{"compound": "tetragonal Cd5OSe4", "space_group": "I-4m2", "method": "DFT-LDA", "computed band gap Eg [eV]": 0.31}
{"compound": "cubic Ru4Cu3NiP4", "space_group": "P-43m", "method": "HSE", "computed band gap Eg [eV]": 0.00}
{"compound": "Cs2K2OBr2", "space_group": "I4/mmm", "method": "WC", "computed band gap Eg [eV]": 1.42}
{"compound": "tetragonal Na3H2At", "space_group": "I4/mmm", "system": "(001) biaxial strain, ε = +1%", "method": "r²SCAN", "computed band gap Eg [eV]": 3.79}
{"compound": "monoclinic Mg2Ru2O8ClF", "space_group": "Cm", "method": "HSE", "remark": "doubtful: it relaxed to a cell whose proportions differ from the given one's by over 8%", "computed band gap Eg [eV]": 1.35}
{"compound": "tetragonal ordered Hf0.5Ti1.5CN", "space_group": "I4/mmm", "method": "r²SCAN+D3(BJ)", "computed band gap Eg [eV]": 0.00}
{"compound": "tetragonal CuAgHgSiTe4", "space_group": "I-4", "method": "vdW-DF-cx", "computed band gap Eg [eV]": 0.00}
{"compound": "tetragonal ordered In0.5Al0.5Se", "space_group": "I4/mcm", "method": "MS2", "computed band gap Eg [eV]": 0.00}
{"compound": "perovskite KMgF3", "space_group": "Pm-3m", "system": "+3.38% shear strain between [001] and [110]", "method": "r²SCAN", "computed band gap Eg [eV]": 8.32}
{"compound": "monoclinic ordered Sr0.2Ca0.8O", "space_group": "C2/m", "system": "(001) biaxial strain, ε = +0.8%", "method": "HSE", "computed band gap Eg [eV]": 5.12}
{"compound": "cubic Li2ZnSi", "space_group": "F-43m", "method": "PBE0", "computed band gap Eg [eV]": 1.15}
{"compound": "BaPt5", "space_group": "P6/mmm", "method": "HSEsol+SOC", "computed band gap Eg [eV]": 0.00}
{"compound": "tetragonal Au2AgCu2Sn", "space_group": "P-4m2", "method": "r²SCAN", "computed band gap Eg [eV]": 0.00}
{"compound": "orthorhombic PbSi2Ge3", "space_group": "Imm2", "system": "at the lattice parameters of SnSi2Ge3", "method": "GGA-PBEsol", "computed band gap Eg [eV]": 0.00}
{"compound": "tetragonal Hf5Pd", "space_group": "P4/mmm", "method": "PBEsol+DMFT", "computed band gap Eg [eV]": 0.00}
{"compound": "W4MoC4", "space_group": "I4/m", "system": "on the lattice of Ta4MoC4", "method": "PBEsol+DMFT", "computed band gap Eg [eV]": 0.00}
{"compound": "Pt2Pd2Mg", "space_group": "Immm", "system": "on the lattice of Pt2Pd2Zn", "method": "r²SCAN", "computed band gap Eg [eV]": 0.00}
{"compound": "tetragonal PbTiS3", "space_group": "P4mm", "method": "GW (G0W0@HSE06)", "computed band gap Eg [eV]": 1.53}
{"compound": "cubic PtNiAl2", "space_group": "Fm-3m", "method": "HSE", "computed band gap Eg [eV]": 0.00}
{"compound": "tetragonal ordered Si0.5Ge0.5", "space_group": "P-4m2", "system": "ε_[100] = +1%, uniaxial", "method": "rSCAN", "computed band gap Eg [eV]": 0.51, "lab value": "Si0.5Ge0.5 (alloy, amorphous): optical gap = 1.45 eV (film, hydrogenated a-Si,Ge:H, about 50 at.% Ge, glow discharge, Tauc plot)"}
{"compound": "SnH4", "space_group": "C2/c", "method": "HSE06+D3", "computed band gap Eg [eV]": 6.34}
{"compound": "fergusonite lanthanum orthoniobate", "space_group": "C2/c", "method": "HSE", "computed band gap Eg [eV]": 5.14, "lab value": "optical gap = 4.35 eV (from a fit that allows for excitons, at an unstated temperature, by diffuse reflectance, on a powder)"}
{"compound": "Ru2IrNi", "space_group": "Pmm2", "method": "DFT-LDA", "computed band gap Eg [eV]": 0.00}
{"compound": "monoclinic Li2HgSnSSe3", "space_group": "Cm", "method": "r²SCANh", "computed band gap Eg [eV]": 1.89}